Computed values

Formula & Space group & Case & experiment & Functional & Result \\
\hline
InAl2N3 & Imm2 & neutral N vacancy (next to 2 Al), 54-atom cell, from the pure elements & - & r²SCAN+D4 & defect formation energy 3.58 eV \\
TiAs (titanium arsenide) & P2$_{1}$3 & - & TiAs (P63/mmc): band gap = 0 eV (metallic, no gap) & PBEsol+DMFT & theoretical E$_{gap}$ 0.00 eV \\
BaYMn4P4 & P4/mmm & - & - & DFT (r2SCAN) & lattice constant a 3.762 Å; unit cell dimension c 11.77 Å \\
Ta$_{2}$Te$_{3}$ & C2/m & two-dimensional structure, 1L & - & DFT (PBEsol) & average DOS within approximately ±0.2 eV of the Fermi level 0.407 states/eV per atom \\